{"compound": "Zn3S2Te", "space_group": "P6_3mc", "method": "r2SCAN", "lattice constant a [Å]": 3.984, "lattice constant c [Å]": 19.57}
{"compound": "O3-NaCoO2", "space_group": "R-3m", "method": "r2SCAN", "lattice constant a [Å]": 2.884, "lattice constant c [Å]": 15.45, "density [g/cm³]": 5.099, "mean distance to the nearest neighbour [Å]": 2.027, "shortest distance between two atoms [Å]": 1.935, "experimental value": "a = 2.886, c = 15.587 Å (O3-type layered, 300 K, hexagonal setting, synchrotron powder XRD)"}
{"compound": "WPt9In2", "space_group": "P4/mmm", "system": "Pd on the Pt site (site 3 of 4), 1 of 18 replaced", "method": "r2SCAN", "lattice constant a [Å]": 3.982, "lattice constant c [Å]": 12.02, "mean distance from the doped site to its 12 nearest neighbours [Å]": 2.855, "change in volume per atom [%]": -0.064}
{"compound": "NpOs2Si2", "space_group": "I4/mmm", "method": "PBEsol", "lattice constant a [Å]": 4.108, "lattice constant c [Å]": 9.620, "density [g/cm³]": 13.78, "mean distance to the nearest neighbour [Å]": 2.536, "shortest distance between two atoms [Å]": 2.384}
{"compound": "Pb2TiSnO6", "space_group": "R3", "system": "Al on the Pb site (site 2 of 2), 1 of 8 replaced", "method": "r2SCAN", "lattice constant a [Å]": 5.298, "lattice constant c [Å]": 20.17}
{"compound": "TiNiCuZn", "space_group": "F-43m", "system": "Zr substituting for Ti, 1 in 8", "method": "PBEsol", "lattice constant a [Å]": 5.880, "mean distance from the doped site to its 8 nearest neighbours [Å]": 2.623, "change in volume per atom [%]": 1.577}
{"compound": "Mg3CdZn2O6", "space_group": "C222", "method": "r2SCAN", "lattice constant a [Å]": 4.670, "lattice constant b [Å]": 13.88, "lattice constant c [Å]": 4.617}
{"compound": "Ag9AuSn4", "space_group": "P1", "system": "middle pair", "method": "r2SCAN", "lattice constant a [Å]": 7.272, "lattice constant b [Å]": 9.279, "lattice constant c [Å]": 9.313, "shortest distance between the two Au atoms [Å]": 4.208}
{"compound": "rhombohedral antimony tritelluride", "system": "Ag on the Sb site, 1 of 14 replaced", "method": "r2SCAN+D3(BJ)", "lattice constant a [Å]": 4.245, "lattice constant c [Å]": 30.76, "mean distance from the doped site to its 6 nearest neighbours [Å]": 3.024, "change in volume per atom [%]": -2.143}
{"compound": "AgCd2GaTe4", "space_group": "I-42m", "system": "Zn on the Ga site, 1 of 4 replaced", "method": "r2SCAN", "lattice constant a [Å]": 6.416, "lattice constant c [Å]": 12.75, "mean distance from the doped site to its 4 nearest neighbours [Å]": 2.646, "change in volume per atom [%]": -0.437}
{"compound": "Ti8C5", "space_group": "R-3m", "system": "S on the C site (site 3 of 3), 1 of 10 replaced", "method": "r2SCAN", "lattice constant a [Å]": 6.182, "lattice constant c [Å]": 14.92, "mean distance from the doped site to its 6 nearest neighbours [Å]": 2.277, "change in volume per atom [%]": 2.629}
{"compound": "Mg2Si2PAs3", "space_group": "C2", "system": "In substituting for Mg, 1 in 8", "method": "r2SCAN", "lattice constant a [Å]": 11.96, "lattice constant b [Å]": 5.923, "lattice constant c [Å]": 5.889, "mean distance from the doped site to its 4 nearest neighbours [Å]": 2.662, "change in volume per atom [%]": 0.505}
{"compound": "InGaSe2", "space_group": "Pmn2_1", "method": "PBEsol", "lattice constant a [Å]": 3.971, "lattice constant b [Å]": 4.489, "lattice constant c [Å]": 10.60, "density [g/cm³]": 6.019, "mean distance to the nearest neighbour [Å]": 2.526, "mean distance from Ga to its 4 nearest neighbours [Å]": 2.540}
{"compound": "CrPtPd6", "space_group": "P4/mmm", "method": "r2SCAN", "lattice constant a [Å]": 5.506, "lattice constant c [Å]": 3.926}
{"compound": "Mg4PtSi2", "space_group": "R-3m", "method": "r2SCAN", "lattice constant a [Å]": 4.398, "lattice constant c [Å]": 25.25, "density [g/cm³]": 4.104, "mean distance to the nearest neighbour [Å]": 2.579, "shortest distance between two atoms [Å]": 2.368}
{"compound": "HgZn3Se3Te", "space_group": "Pm", "system": "S on the Se site (next to 1 Hg and 3 Zn), x_S = 8.33%", "method": "HSE06", "lattice constant a [Å]": 7.238, "lattice constant b [Å]": 4.180, "lattice constant c [Å]": 7.266, "mean distance from the doped site to its 4 nearest neighbours [Å]": 2.462, "change in volume per atom [%]": -0.830}
{"compound": "Ba2Au3SnSb4", "space_group": "C222", "system": "Ca on the Ba site, 1 of 6 replaced", "method": "r2SCAN", "remark": "doubtful: the cells may differ in a second way, such as a distortion that only some of them made, so their differences needn't come from the stated change", "lattice constant a [Å]": 7.204, "lattice constant b [Å]": 7.381, "lattice constant c [Å]": 10.73, "mean distance from the doped site to its 18 nearest neighbours [Å]": 3.735, "change in volume per atom [%]": 0.546}
{"compound": "Fe2AlB2 MAB phase", "method": "PBEsol", "lattice constant a [Å]": 2.900, "lattice constant b [Å]": 11.00, "lattice constant c [Å]": 2.816, "density [g/cm³]": 5.925, "mean distance to the nearest neighbour [Å]": 2.001, "mean distance from Fe to its 6 nearest neighbours [Å]": 2.134, "experimental value": "a = 2.917, b = 11.033, c = 2.866 Å (single crystal, 293 K, single-crystal X-ray diffraction, on the paper's own axes)"}
{"compound": "TiRhCuAl", "space_group": "F-43m", "system": "Zn on the Al site, 1 of 8 replaced", "method": "r2SCAN", "lattice constant a [Å]": 6.044, "mean distance from the doped site to its 8 nearest neighbours [Å]": 2.638, "change in volume per atom [%]": -0.144}
{"compound": "PtPd2Ag3", "space_group": "P-3m1", "system": "Cu on the Pd site (next to 6 Ag and 6 Pd), x_Cu = 8.33%", "method": "r2SCAN", "lattice constant a [Å]": 5.651, "lattice constant c [Å]": 6.927, "mean distance from the doped site to its 12 nearest neighbours [Å]": 2.800, "change in volume per atom [%]": -0.431}
{"compound": "La2Au4AgGe3", "space_group": "P-4m2", "method": "r2SCAN", "lattice constant a [Å]": 4.447, "lattice constant c [Å]": 10.78}
{"compound": "InGa3P2As2", "space_group": "R3m", "system": "Sb on the As site (site 1 of 4), 1 of 12 replaced", "method": "r2SCAN", "lattice constant a [Å]": 4.016, "lattice constant c [Å]": 79.24, "mean distance from the doped site to its 4 nearest neighbours [Å]": 2.637, "change in volume per atom [%]": 1.031}
{"compound": "A15 trichromium silicide", "system": "Mn on the Si site, 1 of 8 replaced", "method": "r2SCAN", "lattice constant a [Å]": 4.487, "mean distance from the doped site to its 12 nearest neighbours [Å]": 2.522, "change in volume per atom [%]": 0.489}
{"compound": "NbAu4", "space_group": "I4/mmm", "method": "r2SCAN", "lattice constant a [Å]": 2.920, "lattice constant c [Å]": 20.54, "density [g/cm³]": 16.70, "mean distance to the nearest neighbour [Å]": 2.888, "shortest distance between two atoms [Å]": 2.867}
{"compound": "La6PAs5", "space_group": "C2/m", "method": "r2SCAN", "lattice constant a [Å]": 7.569, "lattice constant b [Å]": 13.11, "lattice constant c [Å]": 7.568, "density [g/cm³]": 5.813, "mean distance to the nearest neighbour [Å]": 3.073, "β of the conventional cell [°]": 109.5}
{"compound": "UTi2O6", "space_group": "C2/m", "system": "Sc on the Ti site, 1 of 8 replaced", "method": "PBEsol", "lattice constant a [Å]": 9.969, "lattice constant b [Å]": 3.737, "lattice constant c [Å]": 6.804, "mean distance from the doped site to its 6 nearest neighbours [Å]": 2.070, "change in volume per atom [%]": 0.701}
{"compound": "CaScAsO", "space_group": "Pmma", "system": "S on the O site, 1 of 8 replaced", "method": "r2SCAN", "lattice constant a [Å]": 6.147, "lattice constant b [Å]": 4.121, "lattice constant c [Å]": 6.685, "mean distance from the doped site to its 4 nearest neighbours [Å]": 2.514, "change in volume per atom [%]": 2.622}
{"compound": "WMo2O8", "space_group": "P-3m1", "method": "r2SCAN+rVV10", "lattice constant a [Å]": 5.652, "lattice constant c [Å]": 5.989, "density [g/cm³]": 5.049, "mean distance to the nearest neighbour [Å]": 1.791, "mean spacing of the layers [Å]": 5.989}
{"compound": "Zr4AsSe5", "space_group": "C2/m", "method": "r2SCAN", "lattice constant a [Å]": 16.58, "lattice constant b [Å]": 3.816, "lattice constant c [Å]": 7.690, "density [g/cm³]": 5.822, "mean distance to the nearest neighbour [Å]": 2.683, "β of the conventional cell [°]": 101.9}
{"compound": "SrHgO2", "space_group": "R-3m", "method": "PBEsol", "lattice constant a [Å]": 3.825, "lattice constant c [Å]": 19.01}
{"compound": "Ca2Pd3AuGa4", "space_group": "C222", "system": "Zn on the Ga site (site 2 of 3), 1 of 12 replaced", "method": "PBEsol", "lattice constant a [Å]": 6.083, "lattice constant b [Å]": 6.126, "lattice constant c [Å]": 10.13, "mean distance from the doped site to its 4 nearest neighbours [Å]": 2.534, "change in volume per atom [%]": 0.060}
{"compound": "MnFe2Ni3", "space_group": "Amm2", "method": "PBEsol", "lattice constant a [Å]": 3.521, "lattice constant b [Å]": 3.432, "lattice constant c [Å]": 10.78, "density [g/cm³]": 8.738, "mean distance to the nearest neighbour [Å]": 2.448, "shortest distance between two atoms [Å]": 2.429}